At the Stillinger-Weber (force field) level, Zn₂Cd₄SeTe₅ in Pmm2 (+2.4% (010) biaxial strain) shows a volume of 31.8 Å³/atom. According to PBEsol, Ga₇As₆Sb in I4̄m2 has a volume of 23.5 Å³/atom. According to PBE0@PBE, ordered Ga₀.₂₅Al₀.₇₅N in Pm (uniaxial strain ∥ [100]: -2%) has a calculated band gap of 5.37 eV. In experiments on Ga0.25Al0.75N (alloy, P63mc), the band gap is 5.2 eV (film, doped, 295 K, photoluminescence). According to PET-MAD-S 1.6 (machine-learned potential), InNbO2S2 in Cmmm has a lowest optical phonon at the zone centre (negative if imaginary) of -73.11 cm⁻¹. According to PBEsol, beta-Si₃N₄ (uniaxial strain ∥ [0001]: +0.75%) has a mean transverse strain of -0.140 %. According to PBE, SrAl₆HfO₁₂ in C2 (-1.5% (001) biaxial strain) has a hole mass (harmonic mean over directions) of 3.040 m_e, an energy relative to the unstrained cell of 2.257 meV/atom and a mean in-plane stress, positive in tension of -1.587 GPa. According to PBEsol, wurtzite AlN has a volume of 10.5 Å³/atom. Measurements on it find a volume of 10.43 Å³/atom (diffraction). At the MACE-MPA-0 (machine-learned potential) level, VO in I4/mmm (at 4 GPa) shows a volume of 10.7 Å³/atom. As measured, VO (Fm-3m) at ambient pressure has a volume of 8.74 Å³/atom (diffraction). According to PET-OMat-S (machine-learned potential), TaMo3N4 in R-3m has a bulk modulus of 314 GPa. According to PBE, CdZnSSe in P3m1 (at 2 GPa) has a lattice constant a of 4.055 Å, a lattice constant c of 13.47 Å, a density of 5.003 g/cm³, a mean distance to the nearest neighbour of 2.447 Å, a shortest distance from Zn to its first shell of neighbours of 2.333 Å and a longest distance from Zn to its first shell of neighbours of 2.477 Å. According to LDA+U, MgGeTi₂O₆ in R3 has an electron effective mass of 2.21 m_e. According to AM05, Y₂Al₃N₅ in R3̄m has a formation energy of -1.41 eV/atom. According to PBE, AgCuSn in I4/mmm (uniaxial strain ∥ [110]: +2%) has a density of states within about 0.2 eV of the Fermi level of 0.346 states/eV per atom, an energy relative to the unstrained cell of 1.467 meV/atom and a uniaxial stress, positive in tension of 0.976 GPa. At the HSE06@PBE level, Y₂In₃BN₆ in Cm shows a calculated band gap of 1.18 eV. According to PBEsol, BAlP₂ in P3m1 has a density of 2.623 g/cm³, a mean distance to the nearest neighbour of 2.080 Å, a lattice constant a of 3.488 Å, a lattice constant c of 5.992 Å and a mean distance from the B site to its 4 nearest neighbours of 2.072 Å. According to PBEsol, IrPt₃Si₄ in Pm (shear strain of +3% between the [001] and [010] directions) has a density of states within about 0.2 eV of the Fermi level of 0.246 states/eV per atom. At the r2SCAN level, Rb₅Fe₂VO₆ in I4̄2d shows a magnetic moment of 0.43 μB/atom. At the LDA level, In₂Sb₂S₃Te₃ in Cm shows an electron effective mass of 0.22 m_e. At the PET-OMAD-S (machine-learned potential) level, Ti2GeSi3 in P2/c shows a volume of 14.2 Å³/atom. At the HSE06@PBE level, Ge₂SiN₄ in Cc shows a calculated smallest direct gap of 3.801 eV. According to PBEsol, Ni₂Cu₃ in I4/mmm has a lattice constant a of 2.482 Å, a lattice constant c of 17.67 Å, a density of 9.394 g/cm³, a mean distance to the nearest neighbour of 2.478 Å, a shortest distance from Cu to its first shell of neighbours of 2.477 Å and a longest distance from Cu to its first shell of neighbours of 2.528 Å. At the rev-vdW-DF2 level, MnHfO₂Br₂ in Cmm2 (remark: doubtful) shows an electron effective mass of 3.63 m_e. At the MACE-MPA-0 (machine-learned potential) level, Fe₂Co₃Ni₃ in P4mm (+3% (110) biaxial strain) shows an energy relative to the unstrained cell of 20.80 meV/atom and a mean in-plane stress, positive in tension of 9.527 GPa. According to PBE+U, NaGdTi2O6 in Pmn21 has a lattice constant a of 7.666 Å, a lattice constant b of 5.562 Å and a lattice constant c of 5.388 Å.